Computed values

Within DFT (PBEsol), a (211) slab of Lu<sub>2</sub>BC<sub>2</sub> (space group No. 139) is found to have a WF of 2.81 eV.

Within phonons alone in r2SCAN, at 300 K, Hf3BeB5 (space group P-62m) is found to have an electron mean free path λ at 300 K (r2SCAN) of 19.1 nm.

The (110) surface of Ra3SnO (space group Pm-3m) was studied in r2SCAN+rVV10, where its WF equals 1.78 eV.

Within DFT (r2SCAN), YMgHf2N4 (space group Imma) is found to have a reflectance difference between polarizations at 633 nm of 2 points, a mean interband contribution to Im ε between 800 and 2500 nm of 1.4, a mean absorption cross section per unit volume of a small sphere in water at wavelengths from 700 to 1350 nm of 35.2 μm² per μm³ and a mean absorption cross section per unit volume of a small sphere in water at wavelengths from 400 to 700 nm of 4.5 μm² per μm³.

Within DFT (r2SCAN), a (10-1) slab of Ag<sub>2</sub>Zn<sub>2</sub>ThSiO<sub>4</sub>(AsO<sub>4</sub>)<sub>2</sub> (space group No. 15) (remark: perhaps lowered by a distortion) is found to have a specific surface energy of 0.64 J/m².

Within DFT (r2SCAN), a (02-21) slab of bismuth indate (space group No. 161) is found to have a specific surface energy of 0.95 J/m².

ScZr<sub>2</sub>Ti<sub>2</sub>Ni<sub>4</sub>CuGe<sub>5</sub> (space group No. 160) (temperature: 300) was studied in Boltzmann equation in PET-MAD, on a structure that the potential relaxed and DFT didn't, where its direction-averaged lattice thermal conductivity at 300 K from the phonon BTE with a machine-learning interatomic potential equals 8.78 W/m-K, its κ<sub>L</sub> along the highest-κ<sub>L</sub> direction (BTE, MLIP, 300 K) equals 9.75 W/m-K, its lattice contribution to the thermal conductivity at 300 K, minimized over direction (Boltzmann equation, ML interatomic potential) equals 6.82 W/m-K, its κ<sub>L</sub> anisotropy (max/min) at 300 K from the phonon BTE with an ML potential equals 1.43, its orientation-averaged phonon thermal conductivity at 300 K excluding phonon-isotope scattering (BTE with MLIP force constants) equals 9.11 W/m-K and its phonon ⟨Γ/ω⟩ at 300 K (MLIP, BTE) equals 0.71 %.

Within Boltzmann equation in r2SCAN+U, α-chromia (temperature: 300, grain: 20) is found to have an average frequency-normalised phonon broadening at 300 K from r2SCAN+U Boltzmann transport calculations of 0.45 % and a wave-like tunneling fraction of the lattice thermal conductivity at 300 K from the Boltzmann transport equation with r2SCAN+U of 0.34 %.

Within self-consistent phonons (a learned potential corrected by r2SCAN, on DFT's structure as the potential relaxed it when warm), NaPrP<sub>2</sub>S<sub>6</sub> (space group No. 14) is found to have a SCPH phonon free energy at 300 K using a machine-learned potential corrected to r2SCAN of 0.7 meV per atom, a V(300 K) from SCPH with an ML potential corrected to r²SCAN of 23.31 A^3/atom and a SCPH anharmonicity parameter σ at T = 300 K with an interatomic potential corrected to the r2SCAN level of 0.2. When it is measured, the volume is 22.27 Å³/atom (298 K, diffraction).

Within DFT (r2SCAN), rock-salt YAs (space group Fm-3m) (no spin) is found to have an enthalpy of formation of -1.82 eV/atom. Experimentally, YAs (Fm-3m) has a formation enthalpy of -324 kJ/mol (298 K, thermochemical tables).

CaIr<sub>3</sub>PtSn<sub>3</sub>Sb<sub>9</sub> (space group No. 146) was studied in r2SCAN+rVV10, where its enthalpy of formation equals -0.48 eV/atom.

Within DFT (r2SCAN), CuAlSi<sub>2</sub>As<sub>4</sub> (space group No. 82) (temperature: 300) is found to have a maximum directional lattice thermal conductivity at 300 K from the Boltzmann transport equation with r2SCAN of 32.52 W/m-K, a mean κ<sub>lat</sub> at 300 K with no phonon–isotope scattering (r2SCAN phonon BTE) of 32.21 W/m-K, a 4ph scattering rate Γ<sub>4ph</sub> normalised by the total rate for heat-carrying modes at 300 K (BTE with r2SCAN force constants) of 11.2 %, a thermal-conductivity-weighted median phonon mean free path at 300 K from r2SCAN BTE calculations of 370.4 nm, an a-axis lattice thermal conductivity at 300 K (r2SCAN, phonon BTE) of 32.52 W/m-K and a phonon thermal conductivity along b at 300 K from r²SCAN Boltzmann transport calculations of 32.52 W/m-K.

BaIr<sub>2</sub>As<sub>2</sub> (space group No. 139) was studied in DFT (r2SCAN), where its net spin moment equals 0.00 Bohr magnetons per atom.

Within hybrid DFT (HSE06), potassium fluoride (space group No. 194) is found to have a calculated energy band gap of 7.85 eV. Measurements on KF (NaCl structure, Fm-3m) find a band gap of 10.72 eV.

Within DFT (r2SCAN), Cu<sub>2</sub>MgO<sub>4</sub> (space group No. 29) is found to have a net spin moment of 0.00 Bohr magnetons per atom.

Within r2SCAN, Reuss's bound at 300 K, BaMg2Si2O7 (space group C2/c) is found to have a B<sub>R</sub> (300 K, r2SCAN) of 61.8 GPa.

BeGaAlSe4 (space group I-4) (temperature: 300) was studied in Boltzmann equation in PET-MAD, on a structure that the potential relaxed and DFT didn't, where its direction-averaged lattice thermal conductivity at 300 K from the phonon BTE with a machine-learning interatomic potential equals 14.03 W/m-K, its κ<sub>L</sub> along the highest-κ<sub>L</sub> direction (BTE, MLIP, 300 K) equals 14.54 W/m-K, its lattice contribution to the thermal conductivity at 300 K, minimized over direction (Boltzmann equation, ML interatomic potential) equals 13.77 W/m-K, its κ<sub>L</sub> anisotropy (max/min) at 300 K from the phonon BTE with an ML potential equals 1.06, its orientation-averaged phonon thermal conductivity at 300 K excluding phonon-isotope scattering (BTE with MLIP force constants) equals 14.77 W/m-K and its phonon ⟨Γ/ω⟩ at 300 K (MLIP, BTE) equals 0.59 %.

BeTe (space group R3m) was studied in DFT (r2SCAN), where its net spin moment equals 0.00 Bohr magnetons per atom.

Within r2SCAN+rVV10, a (111) slab of Cs<sub>3</sub>AsTe<sub>4</sub> (space group No. 62) is found to have an IP of 3.81 eV.

Cs2Li2HfO4 (space group C2/m) (temperature: 300, mass of: Hf, mass: 47.9) was studied in Boltzmann equation in r2SCAN, with Hf's mass set to 47.9, where its wave-like tunneling fraction of the lattice thermal conductivity at 300 K from the Boltzmann transport equation in r2SCAN with the mass of one element altered equals 37.00 %, its four-phonon scattering fraction for heat-carrying modes at 300 K from the Boltzmann transport equation with r2SCAN and an altered atomic mass for one element equals 22.0 %, its mean free path above which phonons carry half of the heat at 300 K (Boltzmann transport equation, r²SCAN, altered mass for one element) equals 1.8 nm, its lattice thermal conductivity along the a axis at 300 K from the Boltzmann transport equation in r2SCAN with the atomic mass of one element changed equals 0.92 W/m-K, its b-axis lattice thermal conductivity at 300 K (BTE, r2SCAN) with the atomic mass of one element changed equals 1.11 W/m-K and its c-axis lattice thermal conductivity at 300 K from the Boltzmann transport equation in r2SCAN with the atomic mass of one element altered equals 0.71 W/m-K.

BeGa<sub>2</sub>O<sub>4</sub> (space group No. 122) was studied in r2SCAN, Reuss's bound at 300 K, where its B<sub>R</sub> (300 K, r2SCAN) equals 146.5 GPa.

Within hybrid DFT (HSE06), CuAl3SiAs4Te (space group P1) (temperature: 300) is found to have a lattice thermal cond. κ<sub>latt</sub> ∥ c (T = 300 K, HSE06, Boltzmann eq.) of 14.31 W/m-K.

gamma-selenium dioxide was studied in DD-r2SCANH with spin-orbit coupling, where its calculated energy band gap equals 6.14 eV.

Within DFT (r2SCAN), a (111) slab of divanadium hydride (space group No. 12) is found to have a WF of 4.50 eV.